Simulation summary

formula & space group & case & measured & functional & remark & result \\
\hline
ordered HgSe$_{0.75}$S$_{0.25}$ & Amm2, No. 38 & -4.5% uniaxial strain along [010], other dimensions held & - & r2SCAN & - & average nearest-neighbor distance 2.566 angstrom; shortest bond length from S to its first coordination sphere 2.512 angstrom; longest center-to-vertex distance in the S coordination polyhedron 2.606 angstrom \\
Ti$_{3}$ReNi$_{2}$ & P4/mmm, No. 123 & - & - & PET-OMat-S (machine-learned potential) & - & mean atomic volume 14.2 Å³ per atom \\
Rb$_{2}$HgGeSe$_{4}$ & I$\bar{4}$2m, No. 121 & - & - & r2SCAN+D3(BJ)-ATM & - & static dielectric constant κ 9.6 \\
La$_{2}$IrRh & Fm$\bar{3}$m, No. 225 & - & - & PBEsol & - & average DOS within approximately ±0.2 eV of the Fermi level 0.528 states/eV per atom; Hill shear modulus 14.50 GPa; Young's modulus (Voigt–Reuss–Hill average) 41.61 GPa; elastic stiffness coefficient c$_{11}$ 123.8 GPa; elastic stiffness coefficient c$_{12}$ 97.59 GPa; elastic stiffness coefficient c$_{44}$ 15.50 GPa \\
BaSrPtZn & R3m, No. 160 & - & - & r2SCAN & - & ρ$_{ph}$(300 K) in the ab plane 36.64 μΩ cm; phonon-limited resistivity along the c axis at room temperature 39.13 μΩ cm; electron-phonon mass enhancement parameter λ 0.217; electron MFP at room temperature 9.290 nm \\
rutile SnO2 & P42/mnm & +2.4% uniaxial strain along [100], other dimensions held & unstrained SnO2 (P42/mnm): band gap = 3.6 eV (300 K, optical) & HSE06 & - & theoretical minimum direct energy gap 2.620 eV \\
CaCdHgF$_{6}$ & Imm2, No. 44 & - & - & PBEsol & without LO-TO splitting & highest Γ-point phonon frequency 369 cm⁻¹ \\
Zn3Ir & I4/mmm & - & - & MS2 & - & mean atomic volume 13.3 Å³ per atom \\
ordered K$_{0.5}$Rb$_{0.5}$Te$_{0.5}$Se$_{0.5}$ & P3m1, No. 156 & - & - & r2SCAN & - & mean atomic volume 41.4 Å³ per atom \\
HfTa$_{2}$C$_{2}$ & Immm, No. 71 & - & - & WC & - & average DOS within approximately ±0.2 eV of the Fermi level 0.301 states/eV per atom \\
MgIn2Se4 & R-3m & - & - & PET-OMAD-S+D3(BJ) (machine-learned potential) & - & mean atomic volume 25.7 Å³ per atom \\
NaAgMgSnS$_{4}$ & I$\bar{4}$, No. 82 & - & - & HSE06 & - & theoretical minimum direct energy gap 2.315 eV \\
ZrNbAl$_{4}$ & F$\bar{4}$3m, No. 216 & +1% biaxial strain in the (001) plane & - & PBEsol & - & average DOS within approximately ±0.2 eV of the Fermi level 0.391 states/eV per atom; elastic strain energy 3.064 meV atom⁻¹; mean in-plane stress σ$_{∥}$ (positive = tensile) 2.911 GPa \\
ordered AgBr$_{0.5}$Cl$_{1.5}$ & Pm, No. 6 & - & - & rVV10 & - & average DOS within approximately ±0.4 eV of the Fermi level 0.650 states/eV per atom \\
MoPtNi2 & Pmm2 & - & - & MACE-MPA-0 (machine-learned potential) & - & mean atomic volume 13.2 Å³ per atom \\
C15b Laves phase CaMgNi$_{4}$ & - & - & - & PBEsol & - & mean atomic volume 13.7 Å³ per atom \\
Nb$_{4}$W & R$\bar{3}$m, No. 166 & - & - & HSE06 & - & minimum optical phonon frequency ω$_{min}$ at the Γ point (imaginary modes negative) 143.2 cm⁻¹ \\
θ-TaN & - & - & volume = 10.78 Å³/atom (diffraction) & r2SCAN+rVV10 & - & mean atomic volume 10.8 Å³ per atom \\
L12 NiPt3 & Pm-3m & - & - & PBEsol & - & average DOS within approximately ±0.2 eV of the Fermi level 1.579 states/eV per atom; average Fermi velocity 2.970 10⁵ m/s; largest on-site spin moment 0.733 μB \\
BaCaV2Ni2Sb4 & C222 & - & - & PBEsol & - & formation energy per atom -0.37 eV atom⁻¹ \\
AgNi$_{2}$Ga & P4/mmm, No. 123 & - & - & PET-OMat-S (machine-learned potential) & - & minimum optical phonon frequency ω$_{min}$ at the Γ point (imaginary modes negative) 103.7 cm⁻¹ \\
In3AlPAs3 & Pmm2 & at 4 GPa & - & HSE06 & - & a 4.121 angstrom; b 4.136 angstrom; c 11.66 angstrom; theoretical density 5.238 g cm⁻³; average nearest-neighbor distance 2.505 angstrom; shortest bond length from P to its first coordination sphere 2.386 angstrom \\
fluorite-type CoSi$_{2}$ & Fm$\bar{3}$m, No. 225 & +2% biaxial strain in the (001) plane, other dimensions held & unstrained CoSi2 (Fm-3m): resistivity = 15 μΩ cm (single crystal, 298 K, high residual resistivity from defects); unstrained CoSi2 (fluorite, Fm-3m): resistivity = 15 μΩ cm (298 K, approximate) & PBEsol & - & ρ$_{ph}$(300 K) in the ab plane 10.38 μΩ cm; phonon-limited resistivity along the c axis at room temperature 10.78 μΩ cm; electron-phonon mass enhancement parameter λ 0.410; electron MFP at room temperature 9.555 nm \\
ordered Hf$_{0.5}$Zr$_{0.5}$Pt$_{2}$Ni & I4/mmm, No. 139 & - & - & AM05 & - & average DOS within approximately ±0.4 eV of the Fermi level 0.333 states/eV per atom; mixing enthalpy with respect to P4/mmm HfPt$_{2}$Ni and P4/mmm ZrPt$_{2}$Ni 1.108 meV atom⁻¹ \\